ordered Hf₀.₅Ti₀.₅Ge in Amm2, (010)-oriented surface, film thickness 5.7 Å
functional: PBEsol
work function: 4.10 eV

MgCd2ZnO4 in P3m1, Sb substituting for Cd (site 1 of 2), 1 in 8
functional: PET-OMat-S (machine-learned potential)
substitution energy: 0.52 eV

Nb6CN2 in P-31m
functional: r²SCAN
formation energy: -0.94 eV per atom

SiSe₂ in P3₁21
functional: HSE06@PBE
theoretical band gap: 2.32 eV
lab value: SiSe2 (phase not stated): band gap = 2.4 eV

Mg2HgZnO4 in P4/mmm
functional: r²SCAN
density of states within about 0.4 eV of the Fermi level: 0.072 states/eV per atom

ZrRbCsF₆ in P3m1
functional: HSE06
remark: doubtful: it includes the strain energy of another functional's geometry
energy of mixing from Cs2ZrF6 and Rb2ZrF6 in the P-3m1 structure: 4.562 meV/atom

GaVC2 in R3m, (11-20) surface, 6.5 Å film
functional: LDA
remark: doubtful: it includes the strain energy of another functional's geometry
surface energy: 2.17 J/m²

Be₂CaGe₂ in P4/nmm
functional: PBE
lattice constant a: 4.041 Å
lattice constant c: 9.891 Å
density: 4.181 g/cm³
mean distance to the nearest neighbour: 2.501 Å
shortest distance between two atoms: 2.303 Å
lab value: a = 4.02, c = 9.92 Å (diffraction), density = 4.21 g/cm³ (Be2CaGe2 type, X-ray diffraction)

FeB-type HfSi in Pnma
functional: PW91
density of states within about 0.4 eV of the Fermi level: 0.283 states/eV per atom

SnCdSrH₂ in P3m1, (11-20)-oriented surface, film thickness 14.2 Å
functional: r²SCAN
ionization energy: 4.15 eV

ZnSiBi2 in I-42d
functional: PBE+D3(BJ)
density of states within about 0.4 eV of the Fermi level: 0.096 states/eV per atom

Al₂Ga₂GeO₈ in C2/m, In-on-Ga substitution, substitution level 1/4
functional: PBE
lattice constant a: 12.44 Å
lattice constant b: 3.041 Å
lattice constant c: 9.466 Å
mean distance from the doped site to its 6 nearest neighbours: 2.159 Å
change in volume per atom: 3.469 %